InAs, (001) biaxial strain, ε = -1% by PBEsol0 → calculated energy band gap 0.34 eV; vs experiment: unstrained InAs (zinc blende, F-43m): band gap = 0.36 eV
TiNiGe3 [Cmmm] by DFT (PBE) → largest local magnetic moment (spin contribution) 0.000 μB
orthorhombic GeSi2O6 [C222, no. 21], [001] axis strained uniaxially by -0.75% by DFT-LDA → elastic strain energy 0.200 meV atom⁻¹, longitudinal stress in uniaxial tension (+) or compression (−) -0.538 GPa
monoclinic RuZrSr2O6 [C2/m, no. 12] by DFT (PBEsol) → magnetization M 0.20 μB/atom
tetragonal ordered Cd0.5Zn0.5S [P-4m2, no. 115], (001) biaxial strain, ε = +2.25% by MACE-MPA-0 (machine-learned potential) → V/N 23.4 Å³ per atom
monoclinic InBAlN3 [Cm, no. 8] by PET-OMAD-S (machine-learned potential) (remark: without LO-TO splitting) → highest-frequency Γ mode without LO–TO splitting 1191 1/cm
InGaPSb [P2221] by r2SCAN meta-GGA → V/N 27.2 Å³ per atom
SnHfSe2Te2, nanosheet, uniaxial ΔL/L0 = +1% along the in-plane direction orthogonal to a shortest lattice vector by DFT (PBE) → cell parameter a 3.864 Å, cell length b 7.094 Å, average nearest-neighbor distance 2.762 Å, out-of-plane distance between the outermost atoms 3.411 Å, distance from selenium to the closest atom in its first coordination shell 2.626 Å, distance from Se to its farthest first-shell neighbor 2.989 Å
monoclinic NiCo3C2 [Pm, no. 6], (001) biaxial strain, ε = +2.4% by DFT-LDA → calculated energy band gap 0.00 eV
B1 PbSe, +1.6% (001) biaxial strain, out-of-plane dimension fixed by GW (G0W0@PBE) → calculated minimum vertical band gap 0.852 eV; vs experiment: unstrained PbSe (rocksalt, Fm-3m): smallest direct gap = 0.29 eV (300 K, direct)
tetragonal TiNbSr2O6 [P4/mmm, no. 123] by DFT (PBE) → frequency of the lowest Γ-point optical mode (negative values denote imaginary frequencies) 83.94 1/cm
trigonal Zn3HgCd2Se6 [P3m1, no. 156] by HSE06@PBE → calculated minimum vertical band gap 1.057 eV
orthorhombic ordered Rb0.5Li0.5Ge [Imm2, no. 44] by DFT (PBEsol) → V/N 39.1 Å³ per atom
C15 Ni2Zr by r2SCAN meta-GGA → V/N 13.8 Å³ per atom; vs experiment: volume = 13.84 Å³/atom (diffraction)
orthorhombic MnK2S2 [Ibam, no. 72] by r2SCAN meta-GGA (remark: not the ground state) → largest local magnetic moment (spin contribution) 4.205 μB; vs experiment: ordered moment = 2.279 μB (orthorhombic MnK2S2 type, single crystal, for Mn, 4 K, single-crystal neutron diffraction)
monoclinic VTi2HfO8 [P2, no. 3], +2% axial strain along [010] at fixed cross-section by DFT-LDA → magnetization M 0.08 μB/atom
MnP-type NiSi [Pnma], +1.2% biaxial strain in the (001) plane by DFT (PBEsol) → distance from Ni to its farthest first-shell neighbor 2.682 Å, perpendicular strain ε⊥ along the (001) normal -1.213 %
GaP, sheet by HSE06 hybrid DFT → calculated minimum vertical band gap 3.083 eV
monoclinic TiZr3Hf2N6 [Cm, no. 8], (001) biaxial strain, ε = +1.5% by PET-MAD-S 1.6 (machine-learned potential) → elastic strain energy 6.990 meV atom⁻¹, half-trace of the in-plane stress tensor (compression negative) 6.327 GPa
Ga2AlBN4 [P3m1] by DFT (PBEsol) → cell parameter a 3.020 Å, c-axis lattice parameter 9.909 Å, density 4.948 g/cc, average nearest-neighbor distance 1.779 Å, distance from aluminum to the closest atom in its first coordination shell 1.865 Å, distance from Al to its farthest first-shell neighbor 1.867 Å
orthorhombic NbTaO5 [Cmcm, no. 63] by DFT (PBE) → cell parameter a 7.445 Å, cell length b 9.613 Å, c-axis lattice parameter 7.458 Å, density 4.403 g/cc, average nearest-neighbor distance 1.913 Å
monoclinic Ga3SbN4 [Cm, no. 8] by r2SCAN meta-GGA → density 6.275 g/cc, average nearest-neighbor distance 1.956 Å, cell parameter a 12.30 Å, cell length b 3.268 Å, c-axis lattice parameter 5.477 Å, lattice parameter β (conventional cell) 111.6 deg
hexagonal SbTaP2I2 [P-6m2, no. 187] by PBE+D3(BJ) → formation energy per atom -0.20 eV/atom
YGa3N4 [Pm] by DFT (PBE) → frequency of the lowest Γ-point optical mode (negative values denote imaginary frequencies) 107.6 1/cm, mean high-frequency relative permittivity 6.783, long-wavelength refractive index n∞ averaged over polarisation directions 2.604
ScInN2 [P4/mmm], +0.5% uniaxial strain along [110] by r2SCAN meta-GGA → elastic strain energy 0.205 meV atom⁻¹, longitudinal stress in uniaxial tension (+) or compression (−) 1.283 GPa
cubic InBSH4 [F-43m, no. 216] by PET-MAD-S 1.6 (machine-learned potential) (remark: without LO-TO splitting) → highest-frequency Γ mode without LO–TO splitting 2360 1/cm
IrPt [Cmmm] by DFT (PBEsol) → V/N 14.8 Å³ per atom
monoclinic IrTi3Si4 [Pm, no. 6], [100] axis strained uniaxially by -2.25% by DFT-LDA → average DOS within approximately ±0.2 eV of the Fermi level 0.600 states/eV per atom, elastic strain energy 5.553 meV atom⁻¹, longitudinal stress in uniaxial tension (+) or compression (−) -5.637 GPa
TaAlCSi [R3m] by PET-OMat-S (machine-learned potential) → V/N 13.4 Å³ per atom
hexagonal Co2Fe [P-6m2, no. 187], at 12 GPa by DFT (PBEsol) (remark: doubtful: a reported test of magnetic order or of stability may not show what is said of it) → largest local magnetic moment (spin contribution) 1.529 μB
AlCuTe2, nanosheet by optB88-vdW → VBM depth below vacuum 4.61 eV
monoclinic ordered Ge0.375Si0.625 [Cm, no. 8] by HSE06@PBE → calculated energy band gap 1.07 eV